First-principles data

Task: estimate the DFT (r2SCAN) result for the (001) surface of HoB12 (Fm-3m) (3.7 Å film).
Answer: maximum local spin moment 3.649 Bohr magnetons

Q: What does vdW-DF-cx give for the (001) surface plane of tetragonal chromous bromide (P4<sub>2</sub>/mnm) (slab thickness = 7.5 Å)?
A: The maximum local spin moment is 4.155 Bohr magnetons.

Task: estimate the DFT (r2SCAN) result for Al substituting for Zn (4-fold site) in CrZnSF5 (P1) (1 in 4).
Answer: maximum local spin moment 2.539 Bohr magnetons

Task: estimate the EV93 result for rhombohedral Ca1 Cr1 F6 (R-3).
Answer: maximum local spin moment 1.897 Bohr magnetons

Task: estimate the DFT-PBEsol result for the (010) surface plane of monoclinic Bi2 Br2 Mg1 Mn1 S4 (C2/m) (slab thickness = 7.8 Å) (remark: not the ground state).
Answer: maximum local spin moment 4.211 Bohr magnetons

Q: What does r2SCAN+SOC give for hexagonal vanadium(IV) selenide (P-6m2)?
A: The maximum local spin moment is 1.121 Bohr magnetons and the maximum magnitude of the site-projected orbital moment is 0.008 Bohr magnetons.

Task: estimate the DFT-PBEsol result for the (11-20) surface plane of rhombohedral Cs1 F6 Re1 (R-3) (slab thickness = 12.1 Å).
Answer: maximum local spin moment 1.131 Bohr magnetons

Task: estimate the vdW-DF-cx result for the (10-10) surface plane of trigonal Co2 Ir1 Ti3 (P-3m1) (slab thickness = 7.3 Å) (remark: doubtful).
Answer: maximum local spin moment 0.004 Bohr magnetons

Task: estimate the hybrid DFT (HSE06) result for the (11-20) surface of FrCrSe2 (R-3m) (5.8 Å film).
Answer: maximum local spin moment 3.453 Bohr magnetons

Task: estimate the DFT (r2SCAN) result for monoclinic Cl6 Mg1 V2 (C2/m) (remark: not the ground state).
Answer: maximum local spin moment 2.621 Bohr magnetons

Q: What does hybrid DFT (HSE06) give for the (100) surface plane of triclinic vanadium(IV) oxide (P-1) (slab thickness = 13.8 Å)?
A: The maximum local spin moment is 1.548 Bohr magnetons.

Task: estimate the DFT (r2SCAN) result for monoclinic Cr1 Na2 Sc1 Se4 (P2/m).
Answer: maximum local spin moment 3.091 Bohr magnetons

Task: estimate the DFT (r2SCAN) result for triclinic O5 V1 W1 (P1).
Answer: maximum local spin moment 0.931 Bohr magnetons

Q: What does vdW-DF2 give for rhombohedral Ba2 La1 O6 Ru1 (R-3)?
A: The maximum local spin moment is 1.901 Bohr magnetons.
When Ba2 La1 O6 Ru1 (P-1) is measured, the ordered moment is 1.96 μB (powder, for Ru, neutron diffraction).

Q: What does DFT (r2SCAN) give for a neutral Ni vacancy (site 3 of 3) in Ni5O8 (C2/m) (26-atom cell) (remark: not the ground state)?
A: The maximum local spin moment is 1.458 Bohr magnetons.

Q: What does DFT (LDA) give for the (010) surface plane of monoclinic Cs4 Ir1 O4 (C2/m) (slab thickness = 6.7 Å)?
A: The maximum local spin moment is 1.494 Bohr magnetons.